PET-OMat-S (machine-learned potential) run on ordered Zr0.5Ti0.5N (C2/m, no. 12) finished: average volume per atom = 10.9 Å3/atom
r²SCAN run on Li3MoS3F3 (R3, no. 146) finished: average volume per atom = 15.3 Å3/atom
GGA-PBEsol run on Rb2NaInBr4 (P2/m, no. 10) finished: average volume per atom = 35.2 Å3/atom
r2SCAN+rVV10 run on TiW2 (I4/mmm, no. 139) finished: average volume per atom = 15.8 Å3/atom
GGA-PBEsol run on KRhTe2 (P-3m1, no. 164) finished: average volume per atom = 27.5 Å3/atom
HSE run on Cs2LiScCl6 (Fm-3m, no. 225) finished: average volume per atom = 27.6 Å3/atom [measured: Cs2LiScCl6 (R-3m): volume 27.66 Å³/atom (diffraction)]
r²SCAN run on Al6PAs5 (C222, no. 21), ε_biax = +1.5% in the (001) plane finished: average volume per atom = 22.8 Å3/atom
r2SCAN+SOC run on La2YGe (P4/mmm, no. 123) finished: average volume per atom = 27.9 Å3/atom
r²SCAN run on B11 TiAg (P4/nmm, no. 129) finished: average volume per atom = 17.1 Å3/atom [measured: TiAg (P4/mmm): volume 17.17 Å³/atom (diffraction)]
mBEEF run on VSiSb (P4/nmm, no. 129) finished: average volume per atom = 15.9 Å3/atom
PET-MAD-S 1.6 (machine-learned potential) run on Ba4TeO3 (Pm-3m, no. 221) finished: average volume per atom = 28.7 Å3/atom
PET-OMAD-S+D3(BJ) (machine-learned potential) run on In2Sb2S3Se3 (R3m, no. 160) finished: average volume per atom = 22.8 Å3/atom
r²SCAN run on Na2In2S3Se (C2) finished: average volume per atom = 27.4 Å3/atom
GGA-PBEsol run on CuAu-ordered CuInS2 (P-4m2), +0.5% biaxial strain in the (001) plane finished: average volume per atom = 20.8 Å3/atom [measured: unstrained CuInS2 (I-42d): volume 21.22 Å³/atom (diffraction)]
GGA-PBEsol run on AgGaGeSeS3 (P1, no. 1) finished: average volume per atom = 22.7 Å3/atom
MS1 run on magnesium carbodiimide (MgCN2) (R-3m, no. 166) finished: average volume per atom = 10.9 Å3/atom
PET-OMat-S (machine-learned potential) run on Hf3Pt2Au (P4/mmm, no. 123) finished: average volume per atom = 18.8 Å3/atom
PBEsol+U run on MgCd3S2Se2 (Pm, no. 6) finished: average volume per atom = 25.9 Å3/atom
HSE run on Tl2BaSn2Te4 (C2/m, no. 12) finished: average volume per atom = 37.2 Å3/atom
GGA-PBEsol run on rutile stannic oxide (P4_2/mnm, no. 136) finished: average volume per atom = 12.2 Å3/atom [measured: volume 11.92 Å³/atom (diffraction)]
GGA-PBEsol run on CsInO2 (R-3m) finished: average volume per atom = 16.7 Å3/atom
r2SCAN+SOC run on In3Ga3SbAs5 (Pmm2, no. 25) finished: average volume per atom = 26.5 Å3/atom
GGA-PBEsol run on CdMg6S7 (R3m) finished: average volume per atom = 22.9 Å3/atom
r²SCAN run on RbBaSb (P63/mmc) finished: average volume per atom = 40.6 Å3/atom
r²SCAN run on ordered CdS0.5Te0.5 (I-42d, no. 122) finished: average volume per atom = 29.9 Å3/atom
PET-OMat-S (machine-learned potential) run on Mg2Zn2S2SeTe (Pm, no. 6) finished: average volume per atom = 24.9 Å3/atom
r²SCAN run on SrPbHf2O6 (Imm2), -1% uniaxial strain along [001] finished: average volume per atom = 13.8 Å3/atom
r2SCAN-L run on MgTa2Ti (P4/mmm, no. 123) finished: average volume per atom = 18.4 Å3/atom
r²SCAN run on ordered Hf0.5Ti1.5Pd (P4mm, no. 99) finished: average volume per atom = 16.8 Å3/atom
r2SCAN+SOC run on Rb2PdF3Br (Amm2, no. 38) finished: average volume per atom = 22.6 Å3/atom
GGA-PBEsol run on strontium dicarbide-II finished: average volume per atom = 18.6 Å3/atom [measured: volume 19.25 Å³/atom (diffraction)]
GGA-PBEsol run on TiPd2 (I4/mmm) finished: average volume per atom = 14.9 Å3/atom